Calculated properties

| crystal | symmetry | case | functional | remark | result | measured |
|---|---|---|---|---|---|---|
| MgZnSnO4 | Pmma | - | MACE-MPA-0 (machine-learned potential) | - | lowest zone-center optical phonon frequency (negative if imaginary) 58.52 cm⁻¹ | - |
| NaPSeTe | P3m1 | - | PBEsol | - | volume 30.9 Å³ per atom | - |
| Lu2Y | R-3m | - | PET-MAD-S 1.6 (machine-learned potential) | - | elastic modulus C44 15.71 GPa; Hill-averaged Poisson ratio 0.326; polycrystalline longitudinal sound velocity 2.779 km/s; polycrystalline transverse sound velocity 1.414 km/s; θ_D^el 151.9 K | - |
| Cu2O | Pn-3m | - | PBEsol | without LO-TO splitting | top zone-centre optical mode 654 cm⁻¹ | highest zone-centre phonon 605 cm⁻¹ (cuprite, single crystal, infrared reflectance with Kramers-Kronig transformation) |
| CsKMgSe2 | P-4m2 | at 4.5 GPa | r2SCAN | - | volume 30.1 Å³ per atom | - |
| TiSi2C2Sn | P3m1 | - | MACE-MPA-0 (machine-learned potential) | - | lowest zone-center optical phonon frequency (negative if imaginary) -82.04 cm⁻¹ | - |
| ordered HgSe0.5Te0.5 | P-4m2 | on the lattice of Cd2SeTe | PBE | - | B_0 43 GPa | - |
| FeNiP2Br2 | Pm | - | PET-OMat-S (machine-learned potential) | - | volume 18.1 Å³ per atom | - |
| LaBi2FeO6 | R3 | at 5 GPa | r2SCAN | - | volume 14.2 Å³ per atom | - |
| NbMnB2 | Amm2 | spins ferromagnetic | PBEsol | - | net spin moment 0.47 Bohr magnetons per atom | - |
| ScGa3O6 | Cm | +2% biaxial strain in the (001) plane | r2SCAN | - | largest O–ligand distance in the first coordination shell 2.061 Å; out-of-plane strain normal to (001) -1.398 % | - |
| AgAuRe2O8 | I-4 | - | PBEsol | - | electron effective mass 0.78 mₑ | - |
| RuCoB2 | I-4m2 | - | AM05 | - | average DOS within approximately ±0.2 eV of the Fermi level 0.504 states/eV per atom | - |
| ordered Cd0.25Zn0.75S | P3m1 | +1.2% uniaxial strain along [1-100] | Stillinger-Weber (force field) | - | energy difference ΔE with respect to the unstrained lattice 0.911 meV atom⁻¹; uniaxial normal stress (compression negative) 1.178 GPa | - |
| Ru2IrNi | Pmm2 | +0.5% uniaxial strain along [100] | PBEsol | - | largest Ir–ligand distance in the first coordination shell 2.705 Å; strain averaged over the two transverse directions -0.122 % | - |
| PbLaScO4 | I4mm | - | PBEsol | - | electron effective mass 0.49 mₑ | - |
| MgMn8O13 | R-3 | - | PBE+U | - | E_f -1.90 eV/atom | - |
| LiBiHf2O6 | I-42m | at 8 GPa | PBEsol | - | electron effective mass 0.44 mₑ | - |
| MoSnS2Te2 | P-6m2 | at 1.5 GPa | rev-vdW-DF2 | - | volume 22.8 Å³ per atom | - |
| Ti3Sn | Pm-3m | - | PBEsol | - | lowest zone-center optical phonon frequency (negative if imaginary) 153.2 cm⁻¹ | - |
| Ag3NbS4 | P-43m | - | r2SCAN | - | Hill-averaged Poisson ratio 0.301; polycrystalline longitudinal sound velocity 3.160 km/s; polycrystalline transverse sound velocity 1.687 km/s; θ_D^el 185.7 K | - |
| V2SbTe2 | P6_3/mmc | - | rev-vdW-DF2 | - | volume 23.3 Å³ per atom | - |
| VSnS4 | P-3m1 | +1% uniaxial strain along [1-100] | PBE+D3(BJ) | - | strain averaged over the two transverse directions -0.311 % | - |
| Nb2VN3 | Immm | at 3 GPa | PBEsol | - | average DOS within approximately ±0.2 eV of the Fermi level 0.594 states/eV per atom; spin polarization near the Fermi level 16.71 %; largest local spin magnetic moment μ_spin 0.840 Bohr magnetons | - |
| Rb4ZnPAs | R3m | - | MACE-MPA-0 (machine-learned potential) | - | volume 40.5 Å³ per atom | - |
| hexagonal close-packed yttrium | - | - | PBEsol | - | volume 31.3 Å³ per atom | volume 33.79 Å³/atom (diffraction) |
| Ba2ZrTiO6 | Fm-3m | - | r2SCAN0 | - | computed bandgap energy 5.06 eV | Ba2ZrTiO6 (alloy, Pm-3m): band gap 3.3 eV (diffuse reflectance) |
| ferroelectric LN | - | - | PBE | doubtful | hole effective mass m_h* harmonically averaged over directions 1.913 mₑ | - |
| ScAlN2 | R-3m | - | LDA | - | static relative permittivity 30.6 | - |
| alpha-germanium(II) sulfide | - | -2.4% biaxial strain in the (100) plane | rev-vdW-DF2 | - | electron effective mass 0.24 mₑ | - |
| LiAlO2 | P41212 | - | PET-OMAD-S (machine-learned potential) | - | volume 10.5 Å³ per atom | volume 10.52 Å³/atom (diffraction) |
| WPt2Se6 | - | free-standing 2D crystal, on the lattice of WPt2S6 | RPBE | - | work function 4.30 eV | - |